Computed values

Within r²SCAN, Ru4Rh3 (P63/m) is found to have a length of lattice vector a of 7.165 Å, a unit-cell parameter c of 4.277 Å, a ρ of 12.45 g cm⁻³, a mean NN distance of 2.643 Å and a minimum interatomic distance of 2.631 Å.
Within GGA-PBEsol, a Te-for-As substitution (TeAs) in As2SbSe6 (C2/c, no. 15) (1 out of 8) is found to have a length of lattice vector a of 13.91 Å, a lattice parameter b of 10.40 Å, a unit-cell parameter c of 6.903 Å, an average nearest-neighbor distance at the 6-coordinate dopant site of 2.848 Å and a change in cell volume per atom of 1.742 %.
Bi substituting for As in Cu3As2O8 (P-1) (1 in 4) was studied in r²SCAN (remark: not the ground state), where its length of lattice vector a equals 5.208 Å, its lattice parameter b equals 5.523 Å, its unit-cell parameter c equals 6.371 Å, its average nearest-neighbor distance at the 4-coordinate dopant site equals 2.028 Å and its change in cell volume per atom equals 2.876 %.
CsLaTe2 (R3m, no. 160) was studied in HSE, where its length of lattice vector a equals 4.736 Å, its unit-cell parameter c equals 27.05 Å, its ρ equals 4.997 g cm⁻³, its mean NN distance equals 3.400 Å and its minimum interatomic distance equals 3.255 Å.
Bi2CaO4 (C2/m, no. 12) was studied in r²SCAN, where its length of lattice vector a equals 11.24 Å, its lattice parameter b equals 3.519 Å and its unit-cell parameter c equals 6.652 Å.
Within r²SCAN, Si substituting for Ge (4-fold site) in Sr2AgGa4Ge3 (C222) (1 in 9) is found to have a length of lattice vector a of 6.444 Å, a lattice parameter b of 6.529 Å, a unit-cell parameter c of 10.28 Å, an average nearest-neighbor distance at the 4-coordinate dopant site of 2.586 Å and a change in cell volume per atom of -0.561 %.
InAlPSb (P2221) was studied in HSE, where its length of lattice vector a equals 6.016 Å, its lattice parameter b equals 6.023 Å and its unit-cell parameter c equals 6.000 Å.
Within r²SCAN, Ag2CrO2 (P-3m1) is found to have a length of lattice vector a of 2.941 Å and a unit-cell parameter c of 8.690 Å.
Within r²SCAN, BaPt (P63/mmc, no. 194) is found to have a length of lattice vector a of 5.073 Å, a unit-cell parameter c of 5.462 Å, a ρ of 9.068 g cm⁻³, a mean NN distance of 2.981 Å and a minimum interatomic distance of 2.731 Å. When it is measured, a = 5.057, c = 5.42 Å (293 K, diffraction).
A Ta-for-Zr substitution (TaZr) (site 2 of 2) in HfScZr2 (Pnma, no. 62) (1 out of 16) was studied in r²SCAN, where its length of lattice vector a equals 5.605 Å, its lattice parameter b equals 5.077 Å, its unit-cell parameter c equals 12.98 Å, its average nearest-neighbor distance at the 12-coordinate dopant site equals 3.157 Å and its change in cell volume per atom equals -0.937 %.
Within r2SCAN+D3(BJ), paraelectric antimony sulfoiodide is found to have a length of lattice vector a of 8.657 Å, a lattice parameter b of 4.084 Å and a unit-cell parameter c of 10.25 Å. When SbSI (Pnma) is measured, a = 8.52, b = 4.1, c = 10.13 Å (diffraction, on the paper's own axes).
Within r²SCAN, an In-for-Zn substitution (InZn) (site 1 of 2) in O8Ta2Zn3 (C2/c, no. 15) (1 out of 6) is found to have a length of lattice vector a of 8.942 Å, a lattice parameter b of 8.461 Å, a unit-cell parameter c of 9.633 Å, an average nearest-neighbor distance at the 4-coordinate dopant site of 2.134 Å and a change in cell volume per atom of 4.135 %.
A Ti-for-Zr substitution (TiZr) (site 2 of 2) in CaN6Sc2Zr3 (P-1, no. 2) (1 out of 9) was studied in r²SCAN, where its length of lattice vector a equals 3.230 Å, its lattice parameter b equals 6.511 Å, its unit-cell parameter c equals 7.246 Å, its average nearest-neighbor distance at the 6-coordinate dopant site equals 2.237 Å and its change in cell volume per atom equals -1.131 %.
Within r²SCAN, GeRu2Sn (P4/mmm, no. 123) is found to have a length of lattice vector a of 3.092 Å and a unit-cell parameter c of 6.305 Å.
An O-for-N substitution (ON) (site 4 of 6) in Hf3N6NbTa2 (P3m1, no. 156) (1 out of 24) was studied in r²SCAN, where its length of lattice vector a equals 3.034 Å, its unit-cell parameter c equals 16.69 Å, its average nearest-neighbor distance at the 6-coordinate dopant site equals 2.283 Å and its change in cell volume per atom equals 0.107 %.
chromium dinitride (P63/mmc, no. 194) was studied in r²SCAN, where its length of lattice vector a equals 2.714 Å and its unit-cell parameter c equals 7.320 Å. In the lab, it shows a = 2.747, c = 7.367 Å (synchrotron X-ray diffraction at 0.1 MPa).
A Ga-for-B substitution (GaB) (site 4 of 4) in B4Nb3Ti (Pmm2, no. 25) (1 out of 16) was studied in r²SCAN, where its length of lattice vector a equals 3.172 Å, its lattice parameter b equals 3.307 Å, its unit-cell parameter c equals 8.779 Å, its average nearest-neighbor distance at the 2-coordinate dopant site equals 2.097 Å and its change in cell volume per atom equals 2.771 %.
Within r2SCAN+D3(BJ), Ga substituting for Ti in ZrTiSnS6 (P3m1) (1 in 4) is found to have a length of lattice vector a of 3.611 Å, a unit-cell parameter c of 17.13 Å, an average nearest-neighbor distance at the 6-coordinate dopant site of 2.475 Å and a change in cell volume per atom of -0.838 %.
Within r²SCAN, a S-for-Se substitution (SSe) in Ca4SeTe3 (Cmmm, no. 65) (1 out of 4) is found to have a length of lattice vector a of 8.862 Å, a lattice parameter b of 12.52 Å, a unit-cell parameter c of 4.422 Å, an average nearest-neighbor distance at the 6-coordinate dopant site of 3.006 Å and a change in cell volume per atom of -0.623 %.
BiCaClO2 (P21/m, no. 11) was studied in HSE, where its length of lattice vector a equals 6.485 Å, its lattice parameter b equals 4.109 Å, its unit-cell parameter c equals 7.747 Å, its ρ equals 5.263 g cm⁻³, its mean NN distance equals 2.291 Å and its lattice parameter β (conventional cell) equals 104.6 deg. In experiments on it, a = 7.731, b = 4.123, c = 6.398 Å (X-ray and neutron powder diffraction, on the paper's own axes).
Within r2SCAN+D3(BJ), an As-for-S substitution (AsS) in BrLuS (Pmmn, no. 59) (1 out of 8) is found to have a length of lattice vector a of 3.967 Å, a lattice parameter b of 5.315 Å, a unit-cell parameter c of 7.899 Å, an average nearest-neighbor distance at the 4-coordinate dopant site of 2.781 Å and a change in cell volume per atom of 0.255 %.
A F-for-O substitution (F_O) (site 2 of 4) in O4VZr (C2/m, no. 12) (doped with 4.17% fluorine) was studied in HSE, where its length of lattice vector a equals 12.73 Å, its lattice parameter b equals 3.861 Å, its unit-cell parameter c equals 6.698 Å, its average distance from the dopant atom to the nearest neighboring atom equals 2.005 Å and its change in cell volume per atom equals 0.562 %.
Within r²SCAN, GeNTi3 (Cmcm, no. 63) is found to have a length of lattice vector a of 3.171 Å, a lattice parameter b of 10.45 Å and a unit-cell parameter c of 8.067 Å.
AlCoCu5 (I4mm, no. 107) was studied in r²SCAN, where its length of lattice vector a equals 2.590 Å, its unit-cell parameter c equals 24.70 Å, its ρ equals 8.093 g cm⁻³, its mean NN distance equals 2.534 Å and its minimum interatomic distance equals 2.508 Å.